Simulation summary

formula  symmetry  system  method  remark  result  observed
kesterite Cu2ZnGeS4  I-4  Si substituting for Ge, 1 in 4  HSE06  doubtful: it includes the strain energy of another functional's geometry  substitution energy -0.9 eV  -
rhombohedral Rb4SSe  R-3m  -  r2SCAN  -  V/N 41 Å³ per atom  -
tetragonal La2TiIr3Si4  P-4m2  v(Si)[0] center (site 3 of 3), 30 atoms per supercell, pure elements as reference  r2SCAN+SOC  doubtful: it includes the strain energy of another functional's geometry  defect formation enthalpy ΔHf 2.7 eV  -
ferroelectric LiNbO3  R3c  Ca(Li) center, on 1 of 8 sublattice sites  HSE06  -  theoretical largest Eg near the Fermi energy 4.314 eV; theoretical gap between the highest occupied and lowest unoccupied levels 0.000 eV  undoped LiNbO3 (trigonal, R3c): band gap = 4.0 eV
Ti5Pd  Cmmm  (100) surface, 4.4 Å film  r2SCAN  -  E_surf 1.9 J/m2  -
Cs2AgAuCl2Br4  I4/mmm  (100) surface, 15.1 Å film  HSEsol  -  E_vac − E_VBM 6.9 eV  -
orthorhombic Ba2Co3O5  Immm  -  rigid-ion Morse (force field)  doubtful: it relaxed to a cell whose proportions differ from the given one's by over 8%  Debye temperature derived from elastic moduli 374.3 K  -
monoclinic AgCuS6  C2/m  free-standing 2D crystal, 1L  HISS  -  theoretical band gap 0.0 eV  -
cubic RhAsSe  P213  -  SCAN0  -  theoretical band gap 2.5 eV  -
rhombohedral Zr2PS2  R-3m  free-standing 2D crystal, 1L  rVV10  -  formation energy from the elements -1.5 eV/atom  -
trigonal Ni2In3  P-3m1  Fe(In) center (11-fold site), on 1 of 18 sublattice sites  LDA  doubtful  total spin magnetic moment of the cell 3.381 μB  -
trigonal Ba3Ti2InO9  P-3m1  Ba(i)[0] center, cell size N_atoms = 30  PBEsol  -  total spin magnetic moment of the cell 0.000 μB; max. atomic spin moment ms 0.000 μB  -
HfZr4N4  I4/m  Ta substituting for Hf, 1 in 4  PBEsol  -  mean density of states in a window of roughly ±0.4 eV centred on EF 0.385 states/eV per atom  -
Zr2AgAuZn4  Amm2  -  PBEsol  -  mean density of states in a window of roughly ±0.4 eV centred on EF 0.490 states/eV per atom; ΔE_mix vs. Cmcm ZrAuZn2 and Cmcm ZrAgZn2 1.866 meV/atom  -
CaLaCo4Ge4  P4/mmm  (101) surface, 11.1 Å film  r2SCAN+rVV10  -  mean density of states in a window of roughly ±0.2 eV centred on EF 0.570 states/eV per atom  -
orthorhombic Zn7S3Se4  Imm2  -  r2SCAN  -  V/N 21 Å³ per atom  -
Mg2Zn3S3Te2  R3m  -  r2SCAN+SOC  -  hole conductivity effective mass (directional harmonic mean) 0.299 m₀  -
tetragonal MgCo2B2  I4/mmm  Li(Mg) center, on 1 of 5 sublattice sites  LDA  doubtful: it includes the strain energy of another functional's geometry  substitution energy 0.7 eV  -
tetragonal GaAl3As4  I-42m  Ga(Al)[0] center (site 2 of 2), cell size N_atoms = 32  PBEsol  doubtful  theoretical largest Eg near the Fermi energy 1.203 eV  undoped Ga0.25Al0.75As (alloy, F-43m): band gap = 2.0 eV (300 K, indirect, Schottky barrier photoresponse)
orthorhombic Ti5Ru6Sb(001)  Immm  film thickness 6.5 Å  HSE06  -  mean density of states in a window of roughly ±0.2 eV centred on EF 0.519 states/eV per atom  -
chalcopyrite MgSiAs2  -  Pd(Mg) center, on 1 of 16 sublattice sites  HSE06  doubtful  theoretical largest Eg near the Fermi energy 1.064 eV  undoped MgSiAs2 (I-42d): band gap = 1.83 eV
celestine (SrSO4)  Pnma  -  HSE06  -  formation energy from the elements -2.3 eV/atom  formation enthalpy = -1444 kJ/mol (celestine, 298 K)
In4BiSb3O8  R-3m  -  LDA  doubtful: it includes the strain energy of another functional's geometry  formation energy from the elements -1.5 eV/atom  -
trigonal CsCdBiBr6(11-20)  P312  film thickness 3.6 Å  r2SCAN  -  conduction band minimum below the vacuum level 3.8 eV  -